monoclinic strontium selenate [P2₁/c, No. 14], (001) slab, 3.5 Å film
functional: HSE12s
calculated band gap E_g: 6.3 eV

hexagonal cobalt [P6/mmm, No. 191], (0001) slab, 8.0 Å film
functional: PBEsol
calculated band gap E_g: 0.0 eV
lab value: bulk Co (phase not stated): band gap = 0 eV (a metal, no gap)

tetragonal CaMnNiP₂ [I4̄m2, No. 119], (100) slab, 7.5 Å film
functional: HSE06
calculated band gap E_g: 0.0 eV

tetragonal Hf₃Te [I4̄, No. 82], (110) slab, 7.9 Å film
functional: optB86b-vdW
calculated band gap E_g: 0.0 eV

tetragonal La₅Ag₄Cu [P4/mmm, No. 123]
functional: HSE06
calculated band gap E_g: 0.0 eV

orthorhombic Cd₅S₂Te₃ [Imm2, No. 44], (100) slab, 4.4 Å film
functional: HISS
calculated band gap E_g: 3.2 eV

orthorhombic lanthanum indate [Pnma, No. 62]
functional: r2SCAN0
calculated band gap E_g: 5.5 eV

orthorhombic MgPtPd₄ [Cmmm, No. 65]
functional: r2SCAN+SOC
calculated band gap E_g: 0.0 eV

CuAg3Sb4S8 [Pm]
functional: r2SCANh
calculated band gap E_g: 1.7 eV

orthorhombic Nb₃As₂P [Imm2, No. 44], (010) slab, 15.2 Å film
functional: HSE06
calculated band gap E_g: 0.0 eV

HfTi5Zr2O2 [I4/mmm]
functional: PBEsol+DMFT
calculated band gap E_g: 0.0 eV

LaPd4Sn6 [I-42m], (001) surface, 15.0 Å film
functional: r2SCAN
calculated band gap E_g: 0.0 eV

Rb₂YScS₄, (11-20) film, about 8 Å thick, with K for the outermost Rb
functional: HSE06
calculated band gap E_g: 3.3 eV

orthorhombic FeIrB [Fdd2, No. 43]
functional: HSE06
calculated band gap E_g: 0.0 eV

VPd5 [Cmmm], (010) surface, 5.7 Å film
functional: PBEsol+SOC
calculated band gap E_g: 0.0 eV

YbCu2Si2 [I4/mmm]
functional: LDA
remark: 4f levels left out
calculated band gap E_g: 0.0 eV
lab value: band gap = 0 eV (a metal, no gap)